Calculations on bcc Fe (space group Im-3m) with DFT (PBEsol) yield a V/N of 10.8 A^3/atom. In experiments on it, the volume is 11.70 Å³/atom (8 K, diffraction).